Relaxed structures from a DFT study of Al on Hf's site in HfO2 (P42/nmc)

They can include metastable forms and reference structures, such as a clean host or a free molecule. Learned potentials proposed many of the starting structures, and made any amorphous part.

A periodic cell (AlHf19O40, charge +1), relaxed in r2SCAN with forces of up to 0.35 eV/Å left:
60
Lattice="3.5764 7.1528 -5.2019 3.5764 7.1528 5.2019 7.1528 -3.5764 -5.2019" pbc="T T T"
O 9.826 2.771 -8.012
O 7.979 4.464 -7.55
Hf 6.248 4.563 -6.467
Hf 9.818 4.532 -6.435
O 6.212 2.733 -5.566
O 9.76 2.691 -5.459
O 6.009 6.37 -5.508
O 9.852 6.391 -5.463
O 13.635 9.95 -5.425
O 7.933 1.036 -5.012
O 4.358 4.339 -5.019
O 8.059 4.597 -4.983
O 7.94 8.109 -5.014
O 11.841 8.081 -4.974
Hf 4.485 2.542 -4.028
Hf 8.059 -0.623 -3.885
Hf 8.044 2.809 -3.919
Hf 4.419 5.981 -3.859
Hf 11.602 6.288 -3.929
Hf 7.993 6.383 -3.889
Hf 8.069 9.846 -3.905
Hf 11.644 9.845 -3.9
O 4.782 8.039 -3.61
O 2.702 2.487 -3.012
O 6.253 5.897 -2.995
O 6.307 10.215 -3.002
O 9.828 2.622 -2.873
O 6.224 2.746 -2.942
O 9.773 6.344 -2.869
O 9.837 9.621 -2.93
O 6.313 -1.06 -2.834
O 4.579 0.859 -2.42
O 7.991 0.916 -2.379
O 4.345 4.432 -2.368
O 8.053 4.389 -2.361
O 7.848 8.013 -2.352
O 11.668 7.97 -2.386
O 8.166 11.69 -2.384
O 4.738 8.034 -2.108
Hf 2.764 0.928 -1.465
Hf 9.774 4.431 -1.363
Hf 6.207 4.533 -1.362
Hf 6.319 11.544 -1.351
Hf 6.271 0.969 -1.315
Hf 2.614 4.506 -1.257
Hf 9.825 8.017 -1.348
Al 6.468 7.987 -1.163
O 6.171 6.366 -0.382
O 6.304 9.629 -0.421
O 2.4 2.637 -0.35
O 6.28 2.692 -0.292
O 10.078 6.117 -0.248
O 4.446 4.454 0.21
O 8.015 4.47 0.228
O 8.223 7.902 0.19
O 4.197 8.065 0.364
Hf 8.126 6.176 1.321
Hf 4.472 6.257 1.275
O 6.306 6.369 2.249
O 4.444 8.035 2.992

A periodic cell (AlHf47O96, charge +1), relaxed in r2SCAN:
144
Lattice="0 -7.1528 10.4038 7.1528 -10.7293 0 7.1528 10.7293 0" pbc="T T T"
O 8.065 -6.062 0.222
O 4.373 0.894 0.246
O 8.059 7.829 0.234
O 4.653 -6.358 0.321
O 4.369 -2.625 0.28
O 8.043 -2.648 0.261
O 11.824 -2.605 0.328
O 8.062 0.879 0.276
O 11.73 0.885 0.266
O 4.364 4.398 0.276
O 8.045 4.415 0.281
Hf 8.062 -7.766 1.33
Hf 4.474 -4.469 1.26
Hf 11.638 -4.486 1.258
Hf 8.056 -4.359 1.347
Hf 0.916 -1.198 1.341
Hf 4.421 -0.864 1.309
Hf 8.016 -0.88 1.335
Hf 8.015 2.641 1.329
Hf 4.428 2.653 1.323
Hf 11.646 -0.863 1.373
Hf 11.634 2.638 1.373
Hf 8.049 6.125 1.356
O 8.367 -9.848 1.603
O 9.858 -7.723 2.261
O 2.677 -4.586 2.305
O 6.269 -4.5 2.299
O 9.844 -4.412 2.299
O 2.714 -1.253 2.268
O 6.19 -0.855 2.319
O 9.826 -0.89 2.301
O 6.206 2.561 2.317
O 9.814 2.611 2.309
O 6.269 6.242 2.319
O 6.306 -8.139 2.367
O 13.463 -0.821 2.376
O 4.466 -6.337 2.891
O 8.014 -6.238 2.866
O 4.504 -2.829 2.915
O 0.86 -2.732 2.877
O 8.024 -2.645 2.873
O 11.634 -2.65 2.9
O 4.278 0.875 2.921
O 8.006 0.853 2.892
O 11.602 0.874 2.905
O 8.018 4.389 2.915
O 4.526 4.532 2.9
O 8.329 -9.855 3.097
Hf 9.865 -6.356 3.898
Hf 6.233 -6.257 3.894
Hf 2.693 -6.238 3.934
Hf 6.251 -2.692 3.91
Hf 9.843 -2.702 3.917
Hf 13.392 -2.71 3.916
Hf 2.707 -2.61 3.92
Hf 6.173 0.889 3.896
Hf 9.788 0.896 3.902
Hf 6.248 4.475 3.948
Hf 6.242 -9.858 3.962
Al 2.912 0.872 4.128
O 6.21 -11.687 4.939
O 9.845 -8.201 4.863
O 6.209 -8.012 4.926
O 2.664 -4.463 4.912
O 6.269 -4.477 4.923
O 9.815 -4.495 4.892
O 6.269 -0.912 4.91
O 9.829 -0.886 4.913
O 2.68 -0.774 4.878
O 6.227 2.679 4.919
O 9.856 2.666 4.925
O 13.393 -4.476 4.953
O 4.542 -9.853 5.484
O 7.844 -9.856 5.497
O 8.095 -6.3 5.461
O 11.556 -6.292 5.475
O 4.44 -6.239 5.469
O 0.928 -2.679 5.481
O 4.424 -2.66 5.484
O 8.065 -2.689 5.482
O 11.561 -2.703 5.499
O 4.521 0.868 5.491
O 8.031 0.905 5.49
O 8.045 4.463 5.569
Hf 8.025 -11.624 6.489
Hf 8.033 -8.086 6.462
Hf 11.606 -8.072 6.495
Hf 4.491 -8.046 6.47
Hf 0.9 -4.45 6.544
Hf 4.476 -4.458 6.485
Hf 8.059 -4.492 6.46
Hf 11.586 -4.489 6.49
Hf 4.469 -0.899 6.534
Hf 8.045 -0.895 6.485
Hf 11.622 -0.909 6.512
Hf 8.05 2.658 6.553
O 6.258 -11.676 7.531
O 9.818 -11.671 7.507
O 6.275 -8.074 7.516
O 9.807 -8.107 7.488
O 2.714 -8.003 7.518
O 2.713 -4.525 7.52
O 6.276 -4.451 7.496
O 13.37 -4.539 7.527
O 9.813 -4.445 7.513
O 6.267 -0.882 7.519
O 9.822 -0.872 7.52
O 6.226 2.719 7.532
O 4.544 -6.264 8.038
O 8.042 -13.497 8.081
O 8.041 -9.879 8.079
O 4.459 -9.835 8.08
O 8.055 -6.259 8.07
O 11.546 -6.282 8.053
O 4.462 -2.705 8.082
O 8.045 -2.665 8.088
O 11.625 -2.709 8.101
O 4.476 0.889 8.104
O 8.048 0.946 8.087
O 0.896 -6.269 8.248
Hf 2.774 -6.27 9.02
Hf 13.325 -6.266 9.033
Hf 6.256 -13.414 9.136
Hf 2.68 -9.869 9.121
Hf 6.243 -9.809 9.079
Hf 9.819 -9.802 9.071
Hf 6.294 -6.267 9.087
Hf 9.804 -6.265 9.117
Hf 2.673 -2.673 9.124
Hf 6.256 -2.724 9.073
Hf 9.828 -2.73 9.073
Hf 6.266 0.882 9.144
O 6.558 -15.291 10.135
O 6.146 -11.572 10.096
O 9.972 -11.557 10.094
O 2.439 -7.991 10.12
O 6.23 -8.033 10.122
O 9.886 -8.047 10.117
O 2.43 -4.546 10.112
O 6.245 -4.498 10.116
O 9.881 -4.489 10.127
O 6.151 -0.967 10.098
O 9.972 -0.973 10.101
O 6.559 2.753 10.14

A periodic cell (AlHf19O40, atomic moments summing to 0.9 μB), relaxed in r2SCAN with forces of up to 0.17 eV/Å left:
60
Lattice="3.5764 7.1528 -5.2019 3.5764 7.1528 5.2019 7.1528 -3.5764 -5.2019" pbc="T T T"
O 9.822 2.735 -8.042
O 8.024 4.453 -7.55
Hf 6.292 4.514 -6.505
Hf 9.861 4.52 -6.445
O 6.221 2.735 -5.554
O 9.796 2.673 -5.472
O 6.196 6.284 -5.524
O 9.812 6.364 -5.485
O 13.474 9.867 -5.454
O 7.959 0.994 -4.982
O 4.346 4.391 -4.97
O 8.083 4.529 -4.953
O 11.763 8.035 -4.953
O 7.961 8.108 -4.948
O 4.597 8.039 -4.37
Hf 4.476 2.595 -3.982
Hf 8.059 -0.719 -3.917
Hf 8.057 2.757 -3.9
Hf 4.43 6.089 -3.872
Hf 7.996 6.332 -3.916
Hf 11.585 6.292 -3.886
Hf 11.635 9.843 -3.93
Hf 8.053 9.877 -3.912
O 2.681 2.504 -2.987
O 6.244 5.955 -2.984
O 6.284 10.131 -2.99
O 6.315 -1.023 -2.853
O 9.843 2.627 -2.879
O 6.235 2.727 -2.932
O 9.773 6.334 -2.883
O 9.829 9.675 -2.931
O 8.016 0.913 -2.351
O 11.639 7.982 -2.367
O 4.544 0.864 -2.35
O 4.378 4.439 -2.333
O 8.057 4.398 -2.338
O 7.858 8.006 -2.299
O 8.136 11.664 -2.349
O 4.68 7.997 -2.056
Hf 2.759 0.929 -1.364
Hf 6.286 0.961 -1.319
Hf 9.764 4.427 -1.312
Hf 2.618 4.525 -1.301
Hf 6.218 4.563 -1.339
Al 6.364 8.016 -1.253
Hf 9.772 8.027 -1.326
Hf 6.302 11.523 -1.328
O 2.577 2.715 -0.35
O 6.226 6.417 -0.377
O 6.316 9.63 -0.414
O 6.308 2.697 -0.303
O 9.988 6.176 -0.291
O 4.544 4.496 0.249
O 8.012 4.496 0.25
O 8.298 7.965 0.288
O 4.184 8.071 0.42
Hf 8.114 6.233 1.317
Hf 4.484 6.267 1.306
O 6.3 6.343 2.257
O 4.451 8.018 3.078

A periodic cell (AlHf19O40, charge +1), relaxed in HSE06 with forces of up to 0.16 eV/Å left:
60
Lattice="3.5764 7.1528 -5.2019 3.5764 7.1528 5.2019 7.1528 -3.5764 -5.2019" pbc="T T T"
O 9.83 2.78 -7.991
O 7.976 4.455 -7.574
Hf 6.251 4.565 -6.47
Hf 9.819 4.528 -6.431
O 6.216 2.738 -5.547
O 6.011 6.371 -5.498
O 9.761 2.685 -5.438
O 9.847 6.392 -5.445
O 13.621 9.957 -5.402
O 7.93 1.031 -5.032
O 4.354 4.344 -5.036
O 8.058 4.594 -5.002
O 7.943 8.11 -5.031
O 11.841 8.077 -4.994
Hf 4.487 2.544 -4.029
Hf 8.053 -0.625 -3.887
Hf 8.04 2.804 -3.918
Hf 4.417 5.983 -3.857
Hf 11.599 6.288 -3.927
Hf 7.991 6.383 -3.893
Hf 11.642 9.846 -3.901
Hf 8.065 9.853 -3.904
O 4.803 8.039 -3.572
O 2.703 2.492 -3.003
O 6.253 5.892 -2.99
O 6.302 10.217 -2.996
O 9.83 2.618 -2.854
O 6.22 2.749 -2.924
O 9.833 9.613 -2.917
O 6.314 -1.064 -2.816
O 9.77 6.345 -2.85
O 4.581 0.855 -2.438
O 7.985 0.926 -2.397
O 4.342 4.429 -2.381
O 8.054 4.389 -2.38
O 7.835 8.014 -2.363
O 11.673 7.977 -2.406
O 8.17 11.676 -2.402
O 4.759 8.034 -2.123
Hf 2.773 0.929 -1.469
Hf 9.768 4.43 -1.37
Hf 6.207 4.532 -1.362
Hf 9.827 8.02 -1.351
Hf 6.313 11.546 -1.357
Hf 6.27 0.97 -1.313
Hf 2.616 4.505 -1.258
Al 6.477 7.988 -1.162
O 6.177 6.38 -0.374
O 6.307 9.617 -0.412
O 2.405 2.636 -0.34
O 6.287 2.69 -0.272
O 10.078 6.108 -0.23
O 4.454 4.457 0.192
O 8.006 4.477 0.205
O 8.228 7.903 0.174
O 4.188 8.066 0.361
Hf 8.125 6.178 1.321
Hf 4.469 6.259 1.275
O 6.304 6.364 2.26
O 4.446 8.037 2.984

A periodic cell (AlHf19O40, charge +1), relaxed in DD-RSH-CAM with forces of up to 0.10 eV/Å left:
60
Lattice="3.5764 7.1528 -5.2019 3.5764 7.1528 5.2019 7.1528 -3.5764 -5.2019" pbc="T T T"
O 9.827 2.776 -7.995
O 7.977 4.46 -7.569
Hf 6.251 4.563 -6.47
Hf 9.816 4.53 -6.428
O 6.216 2.736 -5.551
O 6.017 6.369 -5.503
O 9.759 2.687 -5.442
O 9.845 6.393 -5.448
O 13.618 9.954 -5.405
O 7.933 1.03 -5.027
O 4.353 4.343 -5.033
O 8.06 4.592 -4.998
O 7.944 8.111 -5.023
O 11.84 8.071 -4.99
Hf 4.487 2.541 -4.032
Hf 8.054 -0.625 -3.887
Hf 8.041 2.803 -3.917
Hf 4.416 5.983 -3.857
Hf 11.593 6.287 -3.922
Hf 7.99 6.383 -3.894
Hf 11.641 9.844 -3.902
Hf 8.066 9.858 -3.909
O 4.798 8.038 -3.555
O 2.701 2.487 -3.011
O 6.253 5.884 -3
O 6.303 10.222 -3.003
O 9.83 2.62 -2.856
O 6.22 2.747 -2.93
O 9.768 6.345 -2.85
O 9.832 9.614 -2.922
O 6.313 -1.06 -2.817
O 4.579 0.856 -2.433
O 7.986 0.921 -2.394
O 4.34 4.436 -2.378
O 8.054 4.387 -2.375
O 7.834 8.007 -2.356
O 11.671 7.979 -2.4
O 8.17 11.674 -2.397
O 4.761 8.034 -2.122
Hf 2.772 0.93 -1.472
Hf 9.766 4.428 -1.369
Hf 6.206 4.535 -1.366
Hf 9.825 8.02 -1.35
Hf 6.315 11.539 -1.359
Hf 6.27 0.97 -1.315
Hf 2.615 4.509 -1.258
Al 6.481 7.988 -1.166
O 6.182 6.388 -0.385
O 6.318 9.609 -0.421
O 2.412 2.639 -0.344
O 6.288 2.691 -0.28
O 10.077 6.109 -0.232
O 4.458 4.464 0.195
O 8.007 4.477 0.212
O 8.236 7.903 0.181
O 4.178 8.068 0.371
Hf 8.124 6.18 1.323
Hf 4.465 6.263 1.276
O 6.301 6.367 2.254
O 4.445 8.038 2.99
